Simulation summary

GaAlN2 (space group R3m), at a pressure of 6 GPa / r²SCAN / atomic volume 11 A^3/atom
Zr2C (space group P-3m1) / r²SCAN / atomic volume 17 A^3/atom
BeCdSe2 (space group Pmn21) / HSE / atomic volume 22 A^3/atom
VWS2Te2 (space group P3m1) / rVV10 / atomic volume 22 A^3/atom
MoSSe (space group Pnma) / PET-OMAD-S (machine-learned potential) / atomic volume 17 A^3/atom
1T-VSe2 / LDA (remark: doubtful) / atomic volume 18 A^3/atom
CaScZn4 (space group Pmmm), biaxially strained by -1% in the (001) plane / r²SCAN / atomic volume 19 A^3/atom
CsCaP (space group P4/nmm), at a pressure of 4 GPa / r2SCAN+D3(BJ)-ATM+SOC / atomic volume 30 A^3/atom
MgCd2Hg2O5 (space group P1) / MACE-MPA-0 (machine-learned potential) / atomic volume 16 A^3/atom
BaH2CdO2Cl2 (space group P3m1) / HSE / atomic volume 18 A^3/atom
AgAl7 (space group P4/mmm) / LDA / atomic volume 16 A^3/atom
Ca2IrInN (space group P4/mmm) / GGA-PBEsol / atomic volume 19 A^3/atom
Nb3W5 (space group I-4m2) / r2SCAN+SOC / atomic volume 17 A^3/atom
SrAl2S4 (space group I422) / SG4 / atomic volume 23 A^3/atom
K2MgZn2Se4 (space group C2/m) / GGA-PBEsol / atomic volume 24 A^3/atom
Sn4PbSe5 (space group I4/m), at a pressure of 4 GPa / MACE-MPA-0 (machine-learned potential) / atomic volume 26 A^3/atom
monoclinic Ga2O3, biaxially strained by -1.2% in the (100) plane / PET-OMat-S (machine-learned potential) / atomic volume 11 A^3/atom [measured: unstrained Ga2O3 (C2/m): volume 10.44 Å³/atom (273 K, diffraction)]
β-HfMo2O8 (space group C2/c), biaxially strained by -1% in the (001) plane / HSE / atomic volume 13 A^3/atom
Ga3BN3P (space group P3m1) / GGA-PBEsol / atomic volume 12 A^3/atom
BaSrPdAg (space group Amm2), biaxially strained by +2% in the (001) plane / PET-OMat-S (machine-learned potential) / atomic volume 33 A^3/atom
In3SbSe2 (space group I4/mmm), +0.8% uniaxial strain parallel to [110] / HSE / atomic volume 26 A^3/atom
TaZr3C4 (space group Pm-3m) / r²SCAN / atomic volume 12 A^3/atom
MnIrBr6 (space group R-3) / GGA-PBEsol / atomic volume 24 A^3/atom
Sb4Se3 (space group R-3m), at a pressure of 1 GPa / rVV10 / atomic volume 29 A^3/atom
ZnHfS2O (space group Cc) / PBEsol+U / atomic volume 17 A^3/atom
HfAu5 (space group P-62m) / r²SCAN / atomic volume 18 A^3/atom
Ca4ZnO5 (space group I4) / rigid-ion Morse (force field) / atomic volume 13 A^3/atom
LaAl (space group P21/m) / r²SCAN / atomic volume 30 A^3/atom
Mg5CdZn2O8 (space group P4/mmm), at a pressure of 5 GPa / r²SCAN / atomic volume 10 A^3/atom
InGa3VSb5 (space group R3m) / r²SCAN / atomic volume 30 A^3/atom
RuRh3 (space group P4/mmm) / GGA-PBEsol / atomic volume 13 A^3/atom
Zr2S (space group P63/mmc) / r2SCAN-L / atomic volume 20 A^3/atom